DFT results

| crystal | symmetry | case | functional | remark | result | observed |
|---|---|---|---|---|---|---|
| cubic ZnCuRh₄O₈ | F4̄3m, no. 216 | - | MACE-MPA-0 (machine-learned potential) | - | atomic volume 11 Å³/atom | - |
| rhombohedral Sc₂MnBiO₆ | R3, no. 146 | - | SevenNet-0 (machine-learned potential) | - | atomic volume 13 Å³/atom | - |
| hexagonal tin | P6₃/mmc, no. 194 | - | vdW-DF-cx | - | density of states within about 0.2 eV of the Fermi energy 0.050 states/eV per atom | - |
| rhombohedral PtZn₃SiS₂ | R3̄m, no. 166 | - | PBE | - | density of states within about 0.2 eV of the Fermi energy 0.497 states/eV per atom | - |
| monoclinic Nb₃W₄ | Cm, no. 8 | +4.5% shear strain between [010] and [001] | optB88-vdW | doubtful: the differences between the cells may be largely numerical noise or rounding | density of states within about 0.2 eV of the Fermi energy 0.540 states/eV per atom | - |
| HfVO4 | P21 | - | PBEsol+U | - | highest spin magnetic moment among all atomic sites 1.090 μB | - |
| rhombohedral SnBiSbTe₄ | R3m, no. 160 | - | rVV10 | - | lowest q = 0 optical phonon frequency ν_opt (minus sign if imaginary) 30.19 cm-1 | - |
| trigonal Cu₆SeS₅ | P3m1, no. 156 | - | PBEsol | - | atomic volume 17 Å³/atom | - |
| niobium diselenide | - | atomically thin sheet | SevenNet-l3i5 (machine-learned potential) | - | lowest q = 0 optical phonon frequency ν_opt (minus sign if imaginary) 122.9 cm-1 | - |
| triclinic SbAsTa₂O₈ | P1, no. 1 | - | HSEsol | - | computed minimum direct band gap 3.638 eV | - |
| Ag3In3SnSb | Pmm2 | +2.4% uniaxial strain along [010], other dimensions held | PBEsol | - | ⟨dNN⟩ 2.908 angstrom; minimum distance from Ag to its nearest neighbors 2.832 angstrom; largest Ag–ligand distance in the first coordination shell 3.184 angstrom | - |
| monoclinic Sr₂RuSnO₆ | C2/m, no. 12 | - | MACE-MPA-0 (machine-learned potential) | - | atomic volume 13 Å³/atom | - |
| orthorhombic CoAl₇ | Pmmm, no. 47 | +1.5% biaxial strain in the (001) plane | r2SCAN | - | density of states within about 0.2 eV of the Fermi energy 0.334 states/eV per atom | - |
| cubic potassium tantalate | - | +0.8% biaxial strain in the (001) plane | PBEsol | without LO-TO splitting | highest-frequency Γ mode without LO–TO splitting 534 cm-1 | unstrained KTaO3 (Pm-3m): highest zone-centre phonon 543 cm⁻¹ (powder, 300 K, infrared reflectivity) |
| trigonal WMoSe₂Te₂ | P3m1, no. 156 | - | rVV10 | - | atomic volume 24 Å³/atom | - |
| BaSnZr2O6 | Pmm2 | +1% biaxial strain in the (001) plane | r2SCAN+SOC | - | computed band gap Eg 3.1 eV | - |
| trigonal Ga₈Se₇S | P3m1, no. 156 | at 0.5 GPa | PBE+D3(BJ) | - | computed band gap Eg 0.8 eV | - |
| orthorhombic SnSiGe₂ | Pmm2, no. 25 | -2% biaxial strain in the (010) plane | PET-OMAD-S (machine-learned potential) | - | strain energy 7.590 meV atom⁻¹; ⟨σ∥⟩ (tension positive) -2.414 GPa | - |
| monoclinic PdCrO₂ | C2/m, no. 12 | - | PBEsol | - | minimum distance from O to its nearest neighbors 1.953 angstrom; largest O–ligand distance in the first coordination shell 1.998 angstrom | - |
| monoclinic HZO | Pc, no. 7 | - | PBE | - | atomic volume 11 Å³/atom | - |
| rhombohedral Li₂ScTaRh₄ | R3̄m, no. 166 | - | MACE-MPA-0 (machine-learned potential) | - | formation enthalpy -0.6 eV/atom | - |
| rhombohedral CdZn₄S₄Te | R3m, no. 160 | - | PET-OMat-S (machine-learned potential) | - | formation enthalpy -0.6 eV/atom | - |
| NbSe2Br2 | C2/m | +2.4% biaxial strain in the (001) plane | r2SCAN+D3(BJ)-ATM | doubtful | orientationally averaged effective hole mass (harmonic average) 1.585 m0 | - |
| Ni3Si | Pm-3m | - | r2SCAN+rVV10 | - | atomic volume 10 Å³/atom | - |